Calculated properties

4H-GaSe; r2SCAN+rVV10; calculated band gap: 1.4 eV [measured: GaSe (P63mc): band gap 3.5 eV (film, 1 layer, 77 K, scanning tunnelling spectroscopy)]
RbInP2Se6 (P312); HSE; calculated band gap: 2.2 eV
triclinic Hg₂Mo₂O₇ (P-1); HSE; calculated band gap: 3.2 eV
orthorhombic Cd₃Se₂Br₂ (Pmc2₁); HSE; calculated band gap: 2.2 eV
Ba2ZnO2Te (P4/mmm); HSE; calculated band gap: 0.9 eV
hexagonal La₂O₂S; DD-r2SCANH with spin-orbit coupling; calculated band gap: 4.7 eV
trigonal Be₂ZnP₂ (P-3m1); r²SCAN; calculated band gap: 0.0 eV
rhombohedral KInZrBr₆ (R3); HSE; calculated band gap: 3.1 eV
orthorhombic Na₃TcO₂N₂ (Fmm2); r2SCAN+rVV10; calculated band gap: 2.6 eV
rhombohedral LuInS₂ (R-3m); HSE; calculated band gap: 1.2 eV
trigonal BaMgPBr (P3m1); evGW0; calculated band gap: 3.2 eV
TlMo6S8 (R-3); r²SCAN; calculated band gap: 0.0 eV [measured: band gap 0 eV (Mo6PbS8 type, a metal, no gap)]
hexagonal Li₂OsPt (P-6m2); r²SCAN; calculated band gap: 0.0 eV
monoclinic TlSe₃Cl (P2/c); r2SCAN+rVV10; calculated band gap: 1.7 eV
NaRh3B2 (P6/mmm); r²SCAN; calculated band gap: 0.0 eV
wolframite-type MgWO4 (P2/c); HSE; calculated band gap: 4.9 eV [measured: band gap 4.06 eV (wolframite, monoclinic)]
RbBe2(BO3)F2 (R32); DD-r2SCANH with spin-orbit coupling; calculated band gap: 10.9 eV [measured: optical gap 8.18 eV (UV absorption edge)]
trigonal CaBePH (P3m1); HSE; calculated band gap: 1.8 eV
OsSiTe (P2/m); HSE; calculated band gap: 0.0 eV
orthorhombic SiCl₂ (Pnma); HSE; calculated band gap: 2.9 eV
Rb2HfO3 (Cmcm); HSE; calculated band gap: 5.0 eV
orthorhombic Li₃(OH)₂I (Pmmn); DD-r2SCANH with spin-orbit coupling; calculated band gap: 6.0 eV
LuTeI (P3m1); DD-r2SCANH with spin-orbit coupling; calculated band gap: 2.7 eV
tetragonal CsSrBrCl₂ (I4/mcm); HSE; calculated band gap: 6.3 eV